First-principles data

BAlN₂, slab cut parallel to the (11-20) plane, with a thickness of about 9 Å, orientation given in the ordered crystal's own axes by LDA => calculated Eg^dir 2.723 eV
Ga₂InAs₃(100) in #44, 4.1-Å-thick slab by PBE => calculated Eg^dir 1.710 eV
ordered Mg₀.₆Zn₀.₄O in #71 by HSE06 => calculated Eg^dir 4.544 eV
Mg6SiSnGe in Imm2, (100) surface, 4.6 Å film by PBE => calculated Eg^dir 0.486 eV
BaTe, slab cut parallel to the (110) plane, film thickness ~10 Å by WC => calculated Eg^dir 2.248 eV
Zn₄Mg₂S₃Te₃(010) in #8, 18.5-Å-thick slab by HSE06@PBE => calculated Eg^dir 2.167 eV
YNbO4 in P21, (100) surface, 15.3 Å film by HSE06@PBE => calculated Eg^dir 4.588 eV; vs experiment: bulk YNbO4 (C2/c): band gap 4.4 eV (transmittance)
Ge2SSe in Pmc21, sheet, 1 layer by PBE0@PBE => calculated Eg^dir 2.584 eV; vs experiment: bulk Ge2SSe (alloy, Pnma): smallest direct gap 1.38 eV (polarised absorption and photoreflectance)
CaLi₂SiO₄ in #121 by revPBE => calculated Eg^dir 6.124 eV
GeSiO4 in Cmmm, (100) surface, 12.3 Å film by HSE03 => calculated Eg^dir 3.994 eV
BN in #187, 2D form, 4 layers thick by LDA => calculated Eg^dir 4.269 eV; vs experiment: BN (hexagonal (layered), P63/mmc): smallest direct gap 6.42 eV (film, 300 K, photocurrent excitation spectroscopy)
ZnBe₃O₄ in #38 by HSE06@PBE => calculated Eg^dir 5.463 eV
chalcopyrite CuGaSe2 in I-42d, (110) surface, 7.9 Å film by LDA => calculated Eg^dir 1.257 eV; vs experiment: CuGaSe2 (I-42d): band gap 1.66 eV (bulk sample grown by CVD)
chalcopyrite InCuS₂(110) in #122, 7.8-Å-thick slab by PBEsol => calculated Eg^dir 0.739 eV; vs experiment: bulk InCuS2 (tetragonal, I-42d): band gap 1.5 eV (direct)
AgGaSeTe in Cc, (010) surface, 12.9 Å film by HSE06@PBE => calculated Eg^dir 1.874 eV
chalcopyrite CdGeAs2 in I-42d, (110) surface, 4.2 Å film by PBEsol => calculated Eg^dir 0.980 eV; vs experiment: bulk CdGeAs2 (chalcopyrite, I-42d): band gap 0.53 eV (298 K)
stishovite (SiO2) in P42/mnm, (101) surface, 6.8 Å film by PBE+D4 => calculated Eg^dir 4.598 eV; vs experiment: bulk SiO2 (P42/mnm): optical gap 8.75 eV (single crystal, 290 K, optical absorption threshold)
Si₂CGe(100) in #31, 8.4-Å-thick slab by r²SCAN => calculated Eg^dir 0.660 eV
SnTiO₄(010) in #65, 10.1-Å-thick slab by HSE06 => calculated Eg^dir 3.029 eV
GaAl2As2P in P3m1, (11-20) surface, 5.9 Å film by r²SCAN => calculated Eg^dir 0.793 eV
Ge₄H, 2D form, Br-terminated in place of the outermost H by HSE06 => calculated Eg^dir 0.906 eV
t-ZrO₂(100), 9.0-Å-thick slab by HSE06 => calculated Eg^dir 4.597 eV; vs experiment: ZrO2 (tetragonal, P42/nmc): smallest direct gap 5.87 eV (film, nanostructure, 5 nm layers in Al2O3 nanolaminate, Al2O3 absorption subtracted, optical transmission and reflection)
Mo2S3Te in Cm by LDA => calculated Eg^dir 1.280 eV
SnOS in P213, (001) surface, 8.6 Å film by HSE06@PBE => calculated Eg^dir 1.588 eV